First-principles data

## Sr$_{2}$GaTaO$_{6}$ in P4/mbm
HSE results
remark: doubtful: it includes the strain energy of another functional's geometry
total energy with respect to the I4/m-ordered phase: 28.04 meV atom⁻¹

## ordered Cd$_{0.5}$Zn$_{0.5}$Se$_{0.5}$Te$_{0.5}$ in Pmm2, biaxially strained by -1.6% in the (100) plane
SevenNet-l3i5+D3(BJ) (machine-learned potential) results
lowest optical-branch frequency at the BZ center (negative for an imaginary mode): 36.14 cm⁻¹

## CaCH2O3Cl in C2/m, +1% biaxial strain in the (001) plane
GGA-PBE results
elastic strain energy: 0.694 meV atom⁻¹
average in-plane stress (tensile positive): 1.157 GPa

## CdHfMoO$_{6}$ in P312
LAK results
electron band mass: 1.44 m_e

## Ni$_{3}$Pt in Pm$\bar{3}$m, same cell size and shape as Ni$_{3}$Fe
DFT-LDA results
mean density of states in a window of roughly ±0.2 eV centred on E$_{F}$: 1.809 states/eV per atom
spin polarisation in the vicinity of the Fermi level: -31.36 %
largest on-site spin moment: 0.371 μB

## Li2TaNbO6 in R3
GGA-PBE results
unit cell dimension a: 5.250 Å
c: 14.45 Å
volumetric mass density: 5.541 g/cm^3
average nearest-neighbor distance: 1.960 Å

## ordered Sn$_{0.5}$Ge$_{0.25}$Si$_{0.25}$ in P$\bar{4}$m2, biaxially strained by -0.5% in the (001) plane
PBE+D3(BJ) results
theoretical bandgap energy: 0.00 eV

## Ba$_{2}$PbGeF$_{12}$ in C2/m, -3% [010] uniaxial strain
GGA-PBEsol results
unit cell dimension a: 6.569 Å
cell length b: 7.237 Å
c: 10.16 Å
volumetric mass density: 5.516 g/cm^3
average nearest-neighbor distance: 2.041 Å
shortest Ge–neighbor distance in the first coordination shell: 1.812 Å

## 1T-PtSe$_{2}$ in P$\bar{3}$m1
MS2 results
mean density of states in a window of roughly ±0.2 eV centred on E$_{F}$: 0.186 states/eV per atom
average electron speed at the Fermi level: 4.548 10⁵ m/s

## TiO$_{2}$-II, -1.5% [001] uniaxial strain
SevenNet-l3i5+D3(BJ) (machine-learned potential) results
remark: without LO-TO splitting
ω$_{max}$(Γ): 793 cm⁻¹
expt.: unstrained TiO2 (rutile, P42/mnm): highest zone-centre phonon 826 cm⁻¹ (Raman)

## ordered Ge$_{0.5}$Si$_{0.5}$O$_{2}$ in P321
HSE06@PBE results
theoretical bandgap energy: 5.86 eV

## BAlAsSb in P3m1
SCAN results
directional harmonic mean hole mass ⟨1/m$_{h}$*⟩⁻¹: 0.235 m_e

## InCu$_{3}$O$_{2}$ in R$\bar{3}$m
GGA-PBEsol results
unit cell dimension a: 5.733 Å
c: 9.730 Å
volumetric mass density: 6.069 g/cm^3
average nearest-neighbor distance: 1.936 Å
shortest O–neighbor distance in the first coordination shell: 1.832 Å
largest O–ligand distance in the first coordination shell: 1.832 Å

## VAlO$_{3}$ in R3c, collinear AFM, moments changing sign from one (10$\bar{1}$0) plane to the next
HSEsol results
largest on-site spin moment: 1.520 μB

## Mn$_{3}$CoCu$_{2}$Al$_{6}$ in P2/m, pressurized to 4.5 GPa
GGA-PBE results
V/N: 12.5 Å^3/atom

## CuCdCrF$_{6}$ in P$\bar{3}$1c
PBE+U results
magnetic moment per atom: 0.33 μ_B/atom